Simulation summary

At the DFT (PBEsol) level, the tetragonal CoIrCaSi2 (100) surface [I-4m2] (4.0 Å film) shows a net spin moment of 0.10 μB/atom. According to rev-vdW-DF2, a sheet of monoclinic OsNaOCl4 [C2/m] (2 layers) (remark: doubtful) has a net spin moment of 0.04 μB/atom. According to DFT (PBEsol), the (010) surface of Rb2TiF5 [Immm] (9.5 Å film) has a net spin moment of 0.12 μB/atom. At the HSE06 hybrid DFT level, the tetragonal VOF (001) surface [P41212] (12.1 Å film) shows a net spin moment of 0.67 μB/atom. At the HSE06 hybrid DFT level, the tetragonal ZnCo4 (110) surface [I4/m] (7.8 Å film) (remark: doubtful: the run may have ended in a false, metastable or unconverged electronic or spin state) shows a net spin moment of 1.54 μB/atom. In the lab, FeB (Pnma) shows a net moment of 0.55 μB/atom (from magnetic isotherms, on a polycrystal). At the HSE06 hybrid DFT level, orthorhombic FeB [Cmcm] shows a net spin moment of 1.42 μB/atom. According to DFT (PBEsol), orthorhombic VMoW2O8 [Cmmm] (remark: doubtful) has a net spin moment of 0.03 μB/atom. At the optB86b-vdW level, monoclinic Ga3Co7 [C2/m] shows a net spin moment of 0.73 μB/atom.